DFT results

NaCl-type LaN, [001] axis strained uniaxially by +2.4%; r²SCAN+rVV10; mean atomic volume 18.7 Å³/atom [experimental value: unstrained LaN (Fm-3m): volume 18.30 Å³/atom (diffraction)]
Fe4Co (I4/mmm); revPBE; average DOS within approximately ±0.2 eV of the Fermi level 1.081 states/eV per atom; spin polarization around the Fermi energy -52.96 %; largest local spin magnetic moment μ$_{spin}$ 2.510 μ_B
Mo$_{2}$Co$_{3}$Pd$_{3}$ (Pmmm, orthorhombic); PBEsol; magnetic moment 0.13 μB per atom
Ta$_{2}$O$_{5}$ (Pbam, orthorhombic), ε$_{biax}$ = +2.4% in the (010) plane, all other strains zero; LDA; average distance from each atom to its closest neighbor 1.858 angstrom; distance from tantalum to the closest atom in its first coordination shell 1.814 angstrom; largest Ta–ligand distance in the first coordination shell 2.019 angstrom
Sn4S5Se3 (Cm); PBE+D3(BJ); distance from selenium to the closest atom in its first coordination shell 2.697 angstrom; largest Se–ligand distance in the first coordination shell 2.705 angstrom
PbZnSSe (P3m1, trigonal), [1$\bar{1}$00] axis strained uniaxially by -0.75%; vdW-DF2 (remark: doubtful: the gap is so narrow that the bands may be inverted); harmonic average of the effective mass of holes over crystal directions 0.327 m_0
CaTiAsBr (Pmm2, orthorhombic); revPBE; average DOS within approximately ±0.2 eV of the Fermi level 0.672 states/eV per atom; average band velocity magnitude at E$_{F}$ 2.706 10⁵ m/s; spin polarization around the Fermi energy 82.40 %; largest local spin magnetic moment μ$_{spin}$ 1.768 μ_B
MnFe$_{2}$Pt$_{3}$ (P2/m, monoclinic); r²SCAN; magnetic moment 1.90 μB per atom
Sn2GeSiO8 (Cmm2); PBEsol; E$_{f}$ -1.94 eV atom⁻¹
Pu2C3-type Lu$_{2}$C$_{3}$; SCAN (remark: doubtful: it includes the strain energy of another functional's geometry); E$_{f}$ -0.40 eV atom⁻¹
TaNb$_{3}$As$_{2}$P$_{2}$ (Cm, monoclinic); MACE-MPA-0 (machine-learned potential); mean atomic volume 16.5 Å³/atom
BiSbSeTe$_{2}$ (P2$_{1}$/m, monoclinic), biaxial ε$_{∥}$ = +2.4%, (010) plane; HSE06+D3(BJ); computed min. direct gap 0.635 eV
Ge$_{2}$Au$_{2}$Te$_{5}$ (P$\bar{3}$m1, trigonal), [1$\bar{1}$00] axis strained uniaxially by -2.4%; rev-vdW-DF2; length of lattice vector a 4.126 angstrom; c-axis lattice parameter 15.36 angstrom; theoretical density 8.503 g/cm^3; average distance from each atom to its closest neighbor 2.877 angstrom; distance from tellurium to the closest atom in its first coordination shell 2.821 angstrom; largest Te–ligand distance in the first coordination shell 3.198 angstrom
BaCuF4 (Cmc21); PBEsol; average DOS within approximately ±0.4 eV of the Fermi level 0.324 states/eV per atom
Pb$_{3}$SeTe$_{2}$ (I4/mmm, tetragonal); PBEsol; computed min. direct gap 0.314 eV
AgSb$_{2}$Au (Cmmm, orthorhombic); r²SCAN+D3(BJ); average DOS within approximately ±0.2 eV of the Fermi level 0.367 states/eV per atom; average band velocity magnitude at E$_{F}$ 12.83 10⁵ m/s
Mo$_{3}$Pd (Pm$\bar{3}$m, cubic), lattice fixed to that of Mo$_{3}$Ni; SCAN; average DOS within approximately ±0.2 eV of the Fermi level 0.697 states/eV per atom
cubic BaTiO3 (Pm-3m); PBEsol; frequency of the lowest Γ-point optical mode (negative values denote imaginary frequencies) -201.5 1/cm
CoPd (Pm, monoclinic), +2.25% [001]/[010] shear strain; PBEsol; average DOS within approximately ±0.2 eV of the Fermi level 1.032 states/eV per atom; spin polarization around the Fermi energy -70.93 %; largest local spin magnetic moment μ$_{spin}$ 1.914 μ_B; strain energy E$_{s}$ 1.336 meV atom⁻¹; shearing stress (τ) 1.495 GPa [experimental value: unstrained CoPd (alloy, Fm-3m): ordered moment 2 μB (for Co, neutron diffuse scattering)]
Sn$_{3}$Si$_{5}$ (P3m1, trigonal); GFN1-xTB (tight binding); single-crystal elastic constant C44 21.22 GPa; Poisson's ratio (Hill) 0.320; empirically estimated Vickers hardness 4.032 GPa; v$_{L}$ (polycrystal) 5.011 km s⁻¹; polycrystalline shear wave velocity 2.576 km s⁻¹; Debye characteristic temperature from elastic data 291.4 K
SnPBr (P3m1, trigonal); r²SCAN+D3(BJ); mean atomic volume 26.9 Å³/atom
LiMnS$_{2}$ (R$\bar{3}$m, rhombohedral), biaxial ε$_{∥}$ = -2.25%, (10$\bar{1}$0) plane; PBE (remark: not the ground state); c-axis lattice parameter 17.69 angstrom; theoretical density 3.288 g/cm^3; average distance from each atom to its closest neighbor 2.451 angstrom; distance from manganese to the closest atom in its first coordination shell 2.407 angstrom; largest Mn–ligand distance in the first coordination shell 2.546 angstrom; (10$\bar{1}$0) out-of-plane strain 2.395 %
cotunnite-type SrH$_{2}$, biaxial ε$_{∥}$ = -3.6%, (001) plane; WC; computed band-gap energy 2.83 eV
2H-WS$_{2}$; LDA; frequency of the lowest Γ-point optical mode (negative values denote imaginary frequencies) 28.69 1/cm
CaSnTi2O6 (Amm2); PBE (remark: without LO-TO splitting); maximum zone-center phonon frequency (no LO-TO splitting) 807 1/cm
Fe3Co3Pt2 (Pmmm), +2.25% uniaxial strain along [100]; MACE-MPA-0 (machine-learned potential); strain energy E$_{s}$ 2.290 meV atom⁻¹; uniaxial stress σ (positive in tension) 2.669 GPa
SrSnTi$_{2}$O$_{6}$ (P4/mmm, tetragonal); PBEsol; B$_{0}$ 188 GPa
Ba$_{3}$CdF$_{8}$ (Pm, monoclinic), [100] axis strained uniaxially by -1.2%; HSE06@PBE; computed band-gap energy 6.93 eV
In$_{4}$Al$_{2}$PSb$_{5}$ (P3m1, trigonal); SevenNet-0 (machine-learned potential); E$_{f}$ -0.12 eV atom⁻¹
Ag$_{3}$Sb (P$\bar{6}$m2, hexagonal); PBE (remark: doubtful); average band velocity magnitude at E$_{F}$ 9.846 10⁵ m/s
MgCd$_{3}$Zn$_{2}$O$_{6}$ (Cm, monoclinic); PBE; E$_{f}$ -1.39 eV atom⁻¹
Sn$_{2}$OF$_{2}$ (C2/m, monoclinic); rev-vdW-DF2 (remark: doubtful: the k-points may have missed a band edge, or a crossing of bands); computed band-gap energy 2.44 eV